Computed values

β-gallium oxide in C2/m; vdW-DF3-opt2; shear modulus of a randomly oriented polycrystal: 71.0 GPa; aggregate Young's modulus: 186 GPa; Poisson's ratio of a randomly oriented polycrystal: 0.309; elastic modulus C11: 216 GPa; elastic modulus C12: 112 GPa; elastic modulus C13: 124 GPa; vs observed: shear modulus 88 GPa (β, single crystal), Young's modulus 228 GPa (β, single crystal), Poisson's ratio 0.31 (single crystal, resonant ultrasound spectroscopy)
Cu in Fm-3m; RPBE; lattice parameter along the a axis: 3.672 Å; vs observed: a = 3.61 Å (cubic)
Li2MoO3(TeO3) in P21/c; DFT (LDA); calculated minimum direct band gap: 2.92 eV
zircon-type thulium phosphate; revTPSS; mean atomic volume: 11.6 Å3/atom; vs observed: volume 11.62 Å³/atom (diffraction)
CuAl2-type dimanganese boride; HSEsol; mean atomic volume: 10.9 Å3/atom; vs observed: volume 9.29 Å³/atom (diffraction)
Cs2CdGe3S8 in P212121; r²SCAN+rVV10; mean atomic volume: 27.9 Å3/atom; vs observed: volume 28.32 Å³/atom (293 K, diffraction)
PbO in P4/nmm; r²SCANh; calculated energy band gap: 2.40 eV; vs observed: band gap 1.92 eV (α-PbO litharge, tetragonal)
Pd2ZrGa in Fm-3m; BEEF-vdW, with its ensemble's spread; formation enthalpy: -0.69 eV atom⁻¹
Th3P4-type La3Te4; DFT-r2SCAN; calculated energy band gap: 0.00 eV
perovskite samarium chromite; r²SCAN0 (remark: 4f moments left out); μ_spin(Cr): 2.42 μ_B
1T-platinum disulfide; B3LYP (remark: it relaxed far from the starting structure); maximum phonon frequency at Γ with the non-analytical term correction: 332 cm^-1
Heusler Rh2CuSn; AM05; mean atomic volume: 14.3 Å3/atom; vs observed: volume 14.51 Å³/atom (diffraction)
BSb in F-43m; r²SCAN0; mean atomic volume: 17.7 Å3/atom
aluminum tungstate in Pbcn; PBE0, Reuss's bound, as under hydrostatic pressure; K0: 65 GPa
rutile iron(II) fluoride in P42/mnm; RPBE; lattice parameter along the a axis: 4.816 Å; lattice parameter c: 3.405 Å; vs observed: a = 4.7, c = 3.31 Å (rutile)
ZnTe in F-43m; r²SCAN-L; lattice parameter along the a axis: 6.128 Å; vs observed: a = 6.1 Å (bulk)
B20 manganese monosilicide; RPBE; total magnetic moment per atom: 0.50 Bohr magnetons per atom; vs observed: saturation moment per atom 0.2 μB (below Curie temperature)
pyrite-type ruthenium disulfide in Pa-3, geometry: r2SCAN; B3LYP; calculated energy band gap: 2.15 eV; vs observed: band gap 1.22 eV (single crystal, optical absorption)
TmPt3 in Pm-3m; DFT (LDA); lattice parameter along the a axis: 3.996 Å; vs observed: a = 4.042 Å (ordered Cu3Au type)
fluorite-type lanthanum dihydride in Fm-3m; DFT-HSE06; total magnetic moment per atom: 0.00 Bohr magnetons per atom
FeSi2 in Cmce; r²SCAN+rVV10; μ_spin(Fe): 0.00 μ_B
magnesium antimonide in P-3m1; HSE06+D3; lattice parameter along the a axis: 4.478 Å; lattice parameter c: 7.052 Å; vs observed: a = 4.573, c = 7.229 Å (trigonal A-type La2O3 structure, 298 K)
RuGa2 in Fddd; AM05; lattice parameter along the a axis: 4.712 Å; length of lattice vector b: 8.118 Å; lattice parameter c: 8.661 Å; vs observed: a = 8.19, c = 8.712 Å (orthorhombic TiSi2 type, ceramic, powder XRD, on the paper's own axes)
BaZnP2O7 in P-1; revPBE; formation enthalpy: -2.25 eV atom⁻¹